Mg₂CoMoO₆ in R3
functional: r2SCAN+U
mean atomic volume: 10.5 Å^3/atom

SrNiP in P6₃/mmc
functional: DFT (r2SCAN)
degree of current spin polarization (negative when minority-spin dominated): 0.0 %
minimum plasma frequency over all directions: 0.85 eV
maximum plasma frequency over all directions: 5.31 eV
resistivity scaling figure of merit ρ_0 × λ: 14.2 10⁻¹⁶ Ω m²
ρλ along the best axis: 9.7 10⁻¹⁶ Ω m²
resistivity times electron mean free path along the axis where the product is largest: 199.9 10⁻¹⁶ Ω m²

DyRh₃B₂ in P6/mmm
functional: anisotropic Eliashberg theory in r2SCAN
anisotropic Eliashberg T_c (r2SCAN): 5.7 K

MgCN2 in R-3m
functional: DFT (r2SCAN)
electron effective mass for density of states calculations: 2.24 m₀
minimum directional electron effective mass: 0.77 m₀
largest principal value of the conduction-band effective mass tensor: 1.08 m₀
vertical energy gap from the conduction band edge to the next band up: 3.37 eV
hole DOS mass: 3.24 m₀
m_h* along the lightest direction: 1.42 m₀

Bi3O4Cl in P4/mmm
functional: the Wannier-Mott model (on r2SCAN's masses and permittivity)
Wannier exciton Bohr radius a_X: 5.7 Å
Wannier-Mott exciton binding energy: 0.221 eV

BaAg in Pm3̄m
functional: linear response in PBEsol
electron-phonon coupling strength: 0.57

KNbO₂ in P6₃/mmc
functional: r2SCAN with spin-orbit coupling
r2SCAN spin splitting at the valence band maximum: 0.000 meV
Rashba parameter at the VBM (r2SCAN): 0.00 eV Å
CB-edge spin splitting Δ_c from r2SCAN: 0.000 meV
Rashba parameter at the conduction band minimum (r2SCAN): 0.00 eV Å
valley splitting Δ_v of the valence band edge at the r²SCAN level: 0.000 meV

Co₂Rh₂CuB₂ in Cmmm
functional: DFT-PBEsol
magnetization M: 0.00 μB per atom

Mo₂PoSe₄ in P3̄m1
functional: r2SCAN+rVV10
degree of current spin polarization (negative when minority-spin dominated): 0.0 %
r.m.s. velocity on the Fermi surface: 11.66 10⁵ m/s
minimum plasma frequency over all directions: 0.00 eV
resistivity scaling figure of merit ρ_0 × λ: 36.3 10⁻¹⁶ Ω m²
ρλ along the best axis: 24.2 10⁻¹⁶ Ω m²
maximum plasma frequency over all directions: 5.15 eV

Ca(N3)2 in Fddd
functional: DFT (r2SCAN)
ε_inf: 3.01
min ω_opt(Γ): 63 1/cm
frequency of the highest optical mode at the Γ point (LO–TO splitting included): 2258 1/cm

YAgSe₂ in P2₁2₁2₁
functional: DFT (r2SCAN)
electron band mass: 0.98 m₀

LiCuSb₂S₄ in P2₁/m
functional: DD-r2SCANH with spin-orbit coupling
calculated energy band gap: 1.74 eV

TiSb₂O₅ in Pbcn
functional: r2SCAN with independent particles and HSE06's gap, where absorption reaches 1 per μm
threshold energy hν for an absorption coefficient of 1 per micron: 2.04 eV

Re₂OsSi₂ in I4/mmm
functional: isotropic Eliashberg theory in r2SCAN
T_c (iso. Eliashberg, r2SCAN): 0.4 K

lithium nitride hydride in I4₁/a
functional: r2SCAN+rVV10
mean atomic volume: 9.5 Å^3/atom
experiment: volume = 9.79 Å³/atom (293 K, diffraction)

Li₅H₄F in R3m
functional: DFT (r2SCAN)
remark: without LO-TO splitting
top zone-centre optical mode: 1141 1/cm